Q: What does r2SCAN give for the mercury zinc neptunium oxide HgZn2NpO6 (P-1, triclinic)?
A: The average volume per atom is 14.6 Å^3/atom.

Task: estimate the r2SCAN result for the Cr-Ir-Ga compound Cr5Ir6Ga (Immm, orthorhombic).
Answer: average volume per atom 13.7 Å^3/atom

Q: What does r2SCAN+rVV10 give for the cesium copper tungsten sulfide CsCuWS4 (P2_1/m, monoclinic)?
A: The average volume per atom is 26.9 Å^3/atom.

Task: estimate the r2SCAN result for Pd (Im-3m).
Answer: average volume per atom 15.0 Å^3/atom
In experiments on Pd (Fm-3m), the volume is 14.75 Å³/atom (diffraction).

Q: What does r2SCAN give for ZrTiMoCu (F-43m)?
A: The average volume per atom is 16.4 Å^3/atom.

Task: estimate the r2SCAN result for the La-Mn-Ga compound LaMn4Ga8 (I4/mmm, tetragonal).
Answer: average volume per atom 16.6 Å^3/atom

Task: estimate the r2SCAN result for the calcium iridium germanide Ca3Ir4Ge4 (I-43m, cubic).
Answer: average volume per atom 19.8 Å^3/atom

Q: What does r2SCAN give for the sodium chromium protactinium sulfide Na2Cr2PaS6 (C2/m, monoclinic)?
A: The average volume per atom is 21.4 Å^3/atom.

Task: estimate the r2SCAN+rVV10 result for KLiPbSe2 (C2/m).
Answer: average volume per atom 28.8 Å^3/atom

Task: estimate the r2SCAN result for the Fe-Ag-Zn compound FeAgZn2 (R-3m, rhombohedral).
Answer: average volume per atom 14.3 Å^3/atom

Task: estimate the r2SCAN result for the Hf-Pd-Au compound Hf2Pd6Au (C2/m, monoclinic).
Answer: average volume per atom 16.1 Å^3/atom

Q: What does r2SCAN give for the Sr-Mg-In-Al compound Sr2Mg3In4Al (P-4m2, tetragonal)?
A: The average volume per atom is 27.0 Å^3/atom.

Task: estimate the r2SCAN result for Ti2Fe2CoIrAl2 (P-4m2, tetragonal).
Answer: average volume per atom 12.6 Å^3/atom

Task: estimate the r2SCAN result for Ti4AlGeC2 (P-6m2, hexagonal).
Answer: average volume per atom 13.6 Å^3/atom

Task: estimate the r2SCAN result for V6Mn5Ge (Immm).
Answer: average volume per atom 13.6 Å^3/atom

Q: What does r2SCAN give for the Sr-In-Ga compound Sr6In2Ga (Fmmm, orthorhombic)?
A: The average volume per atom is 39.8 Å^3/atom.

Q: What does r2SCAN+U+rVV10 give for the rubidium scandium titanium bromide RbScTiBr6 (C2/c, monoclinic)?
A: The average volume per atom is 34.4 Å^3/atom.

Q: What does r2SCAN give for the yttrium nickel silver silicide Y2Ni3AgSi4 (P-4m2, tetragonal)?
A: The average volume per atom is 15.5 Å^3/atom.

Task: estimate the r2SCAN result for Ba4BiIr3O12 (C2/m).
Answer: average volume per atom 15.0 Å^3/atom
In the lab, Ba4BiIr3O12 (C2/m) shows a volume of 15.07 Å³/atom (298 K, diffraction).

Q: What does r2SCAN give for the lanthanum iron nickel silicide La2FeNiSi4 (Amm2, orthorhombic)?
A: The average volume per atom is 18.3 Å^3/atom.

Q: What does r2SCAN give for CsRuH2F8 (C2/m)?
A: The average volume per atom is 16.5 Å^3/atom.

Task: estimate the r2SCAN result for GdMgB5O10 (P21/c).
Answer: average volume per atom 9.0 Å^3/atom

Task: estimate the r2SCAN+rVV10 result for (H3O)Ag(HSO4)2 (P2_1/c, monoclinic).
Answer: average volume per atom 10.2 Å^3/atom

Q: What does r2SCAN give for the Hf-Pt-Cu-Zn compound HfPtCuZn (F-43m, cubic)?
A: The average volume per atom is 15.5 Å^3/atom.